Calculated properties

rhombohedral BiInTe3 (R3m) by PET-OMat-S+D3(BJ) (machine-learned potential) → formation energy -0.24 eV/atom
hexagonal InSnSb (P63mc) by HSE06 → calculated band gap 0.00 eV
trigonal In4Pb (P-3m1) by TM → volume 26.1 Å³/atom
Ag2In2SnSb (R3m) by MACE-MPA-0 (machine-learned potential) → shear modulus (Hill average) 8.94 GPa, Young's modulus (Hill average) 25.23 GPa, elastic constant C11 54.06 GPa, elastic constant C12 38.38 GPa, elastic constant C13 45.11 GPa, elastic constant C33 61.88 GPa
Mn4AgC2As (P-6m2) by HSE06 → net magnetic moment 1.78 μB/atom
B2 CuSc (Pm-3m) by PBEsol → density 5.438 g/cm³, mean distance to the nearest neighbour 2.782 Å, lattice constant a 3.212 Å, mean distance from the Sc site to its 8 nearest neighbours 2.782 Å; vs measured: a = 3.257 Å (experimental lattice constant quoted from earlier work)
monoclinic In3AlP2Sb2 (Pm) by PBEsol → volume 28.2 Å³/atom
trigonal Cd2Be4Se3Te3 (P3m1) by PBEsol → volume 23.0 Å³/atom
tetragonal CO2 (P42/mnm), started as P41212 by LDA → bulk modulus 15 GPa; vs measured: CO2 (Pa-3): bulk modulus 6.35 GPa (150 K, adiabatic)
orthorhombic FePtO4 (Imm2) by GAM → volume 11.0 Å³/atom
Hf3Zr3CoSb2 (P-62m) by HSE06 → bulk modulus 132 GPa
rhombohedral Mg4Zn3O7 (R3m), -1.5% biaxial strain in the (11-20) plane by r2SCAN → mean electron effective mass 0.38 m_e
monoclinic Mn2Ag2AsS6 (C2/m), spins alternating (001) planes by HSE06 → largest spin moment on one atom 3.525 μB
tetragonal Ag2LiSbS4 (I-42m) by WC (remark: without LO-TO splitting) → highest zone-center phonon frequency 362 cm-1
trigonal La3YLu2O9 (P3m1) by MS-PBEl (remark: doubtful) → hole mass (harmonic mean over directions) 4.019 m_e
cubic Hf6TlGaN (F-43m) by r2SCAN → density 13.31 g/cm³, mean distance to the nearest neighbour 2.435 Å, lattice constant a 8.787 Å, mean distance from the Tl site to its 12 nearest neighbours 3.107 Å
cubic BaCrF6 (Fm-3m), on the lattice of SrCrF6 by r2SCAN → net magnetic moment 0.25 μB/atom
Ta2O5 (C2/m), +3% shear strain between [001] and [010] by PBEsol → calculated smallest direct gap 3.273 eV; vs measured: unstrained Ta2O5 (Amm2): band gap 4.0 eV (powder, diffuse reflectance)
monoclinic Sn2Zr2Se7Te (Pm) by rev-vdW-DF2 → density of states within about 0.4 eV of the Fermi level 0.335 states/eV per atom
trigonal CaZn2O3 (P3m1), at 6 GPa by PBEsol → volume 12.9 Å³/atom
PtSe2O8 (C2/m), on the lattice of PtS2O8 by rev-vdW-DF2 → shear modulus (Hill average) 13.25 GPa, Young's modulus (Hill average) 35.27 GPa, Poisson's ratio (Hill average) 0.331
cubic NbRu2Li (Fm-3m) by RPA@r²SCAN (remark: doubtful: it includes the strain energy of another functional's geometry) → formation energy -0.06 eV/atom
rhombohedral V2WRe2 (R-3m) by HSE06 → density of states within about 0.2 eV of the Fermi level 0.367 states/eV per atom
hexagonal TiMoCo6 (P-6m2), at 8 GPa by r2SCAN → change in volume -2.804 %